When α-UH2O4 (+2% biaxial strain parallel to (100)) is calculated with DFT (r2SCAN) (remark: without LO-TO splitting), the ω<sub>max</sub>(Γ) is 3576 cm⁻¹. We ran MACE-MPA-0 (machine-learned potential) on tetragonal InBi (P4/nmm) (biaxially strained by +1.5% in the (100) plane) (remark: without LO-TO splitting) and found that its ω<sub>max</sub>(Γ) is 112 cm⁻¹. We ran MEAM (force field) on tetragonal Cr<sub>2</sub>Fe<sub>5</sub>Ni (I4/mmm) (remark: without LO-TO splitting) and found that its ω<sub>max</sub>(Γ) is 251 cm⁻¹. As measured, K2PtI6 (P21/c) has a highest zone-centre phonon of 184 cm⁻¹ (295 K, infrared absorption). We ran DFT (PBEsol) on K2PtI6 (P4/mnc) (remark: without LO-TO splitting) and found that its ω<sub>max</sub>(Γ) is 183 cm⁻¹. When Cd2ZnS2Se (P3m1) (at 4.5 GPa) is calculated with Stillinger-Weber (force field) (remark: without LO-TO splitting), the ω<sub>max</sub>(Γ) is 448 cm⁻¹. When tetragonal MnV<sub>5</sub>Cr<sub>2</sub> (I4/mmm) is calculated with hybrid DFT (HSE06) (remark: without LO-TO splitting), the ω<sub>max</sub>(Γ) is 344 cm⁻¹. We ran PET-OMat-S (machine-learned potential) on hexagonal Sr<sub>2</sub>AuCuP<sub>2</sub> (P-6m2) (remark: without LO-TO splitting) and found that its ω<sub>max</sub>(Γ) is 246 cm⁻¹. We ran MACE-MPA-0 (machine-learned potential) on PbHg3S3Te (R3m) (remark: without LO-TO splitting) and found that its ω<sub>max</sub>(Γ) is 226 cm⁻¹. We ran Stillinger-Weber (force field) on rhombohedral Cd<sub>5</sub>Zn<sub>2</sub>Te<sub>7</sub> (R3m) (remark: without LO-TO splitting) and found that its ω<sub>max</sub>(Γ) is 262 cm⁻¹. When monoclinic AgRbK<sub>2</sub>Cl<sub>4</sub> (P2/m) is calculated with DFT (PBEsol) (remark: without LO-TO splitting), the ω<sub>max</sub>(Γ) is 212 cm⁻¹. When hexagonal SrPdO<sub>3</sub> (P6<sub>3</sub>/mmc) is calculated with SevenNet-0 (machine-learned potential) (remark: without LO-TO splitting), the ω<sub>max</sub>(Γ) is 618 cm⁻¹. When K2Cu3Br5 (C2/m) is calculated with SevenNet-l3i5+D3(BJ) (machine-learned potential) (remark: without LO-TO splitting), the ω<sub>max</sub>(Γ) is 186 cm⁻¹.